Calculated properties

Task: estimate the HSE06+D3(BJ)-ATM result for W₂O₃S₃ [Cmm2] (uniaxial strain ∥ [010]: +1%) (remark: doubtful: the step to a band edge, which was taken from another method's bands, may not hold here).
Answer: theoretical band gap 0.00 eV

Q: What does DFT-PBEsol give for Ga₇P₃Sb₄ [R3m]?
A: The lattice constant a is 4.122 Å, the lattice constant c is 70.78 Å, the density is 5.108 g/cm³, the mean distance to the nearest neighbour is 2.467 Å, the shortest distance from Sb to its first shell of neighbours is 2.575 Å and the longest distance from Sb to its first shell of neighbours is 2.654 Å.

Task: estimate the PBE+D2 result for Cu₃Co₃Fe₂ [P4mm].
Answer: density of states within about 0.2 eV of the Fermi level 0.835 states/eV per atom, spin polarisation near the Fermi level -61.18 % and largest spin moment on one atom 2.739 μB

Q: What does revPBE give for rock salt LaAs (remark: without LO-TO splitting)?
A: The highest zone-center phonon frequency is 125 cm⁻¹.

Task: estimate the PBE+D3(BJ) result for Mo2SSe2Te [P3m1] (+1.5% biaxial strain in the (0001) plane).
Answer: volume 20.6 Å³ per atom

Task: estimate the GFN1-xTB (tight binding) result for Ga6P5As [Pmm2] (+1.6% biaxial strain in the (100) plane, other dimensions held).
Answer: energy relative to the unstrained cell 5.649 meV/atom and mean in-plane stress, positive in tension 2.401 GPa

Q: What does MEAM (force field) give for Al₂NiTi [I4/mmm] (uniaxial ε_[001] = +4.5%, ε⊥ = 0) (remark: doubtful: it relaxed to a cell whose proportions differ from the given one's by over 8%)?
A: The lowest optical phonon at the zone centre (negative if imaginary) is 106.2 cm⁻¹.

Task: estimate the DFT-PBE result for FeSrNO₂ [P4/mmm] ((001) biaxial strain, ε = -1%).
Answer: lattice constant a 3.957 Å, lattice constant c 3.612 Å, density 5.565 g/cm³, mean distance to the nearest neighbour 2.049 Å, shortest distance from N to its first shell of neighbours 1.806 Å and longest distance from N to its first shell of neighbours 1.806 Å

Task: estimate the DFT-r2SCAN result for Ti₇ZrN₄ [Amm2].
Answer: density of states within about 0.4 eV of the Fermi level 0.475 states/eV per atom

Task: estimate the DFT-PBE result for NaAgIBr [R3m].
Answer: mean electron effective mass 0.24 electron masses

Q: What does DFT-PBEsol give for Fe₆NbGe₆ [P6/mmm]?
A: The density of states within about 0.4 eV of the Fermi level is 0.962 states/eV per atom, the spin polarisation near the Fermi level is -41.01 % and the largest spin moment on one atom is 1.347 μB.
Experiment gives Fe6NbGe6 (P6/mmm) an ordered moment of 2.05 μB (for Fe, 2 K, powder neutron diffraction).

Q: What does DFT-PBEsol give for VO2 [I4/mmm] (spins ferromagnetic)?
A: The lattice constant a is 9.802 Å, the lattice constant c is 5.777 Å, the density is 1.985 g/cm³ and the mean distance to the nearest neighbour is 1.761 Å.
In experiments on VO2 (monoclinic, P21/c), the density is 4.65 g/cm³ (X-ray density).

Task: estimate the MACE-MPA-0 (machine-learned potential) result for Co₂₁Ni₂B₆ [Fm-3m].
Answer: shear modulus (Hill average) 96.93 GPa, Young's modulus (Hill average) 254.7 GPa, elastic constant C11 346.3 GPa, elastic constant C12 169.3 GPa, elastic constant C44 103.0 GPa and Poisson's ratio (Hill average) 0.314

Q: What does DFT-PBEsol give for NiCoB₂ [Amm2]?
A: The density of states within about 0.2 eV of the Fermi level is 0.514 states/eV per atom and the mean Fermi velocity is 3.297 10⁵ m/s.

Q: What does GFN1-xTB (tight binding) give for Ge₂Si [Pmn2₁] (uniaxial strain ∥ [001]: -1.5%)?
A: The theoretical band gap is 0.16 eV.

Q: What does DFT (LDA) give for FeCoPt2B4 [Pm] (+0.8% biaxial strain in the (100) plane)?
A: The lattice constant a is 3.790 Å, the lattice constant b is 3.044 Å, the lattice constant c is 6.347 Å, the density is 12.43 g/cm³, the mean distance to the nearest neighbour is 1.944 Å and the shortest distance from B to its first shell of neighbours is 1.808 Å.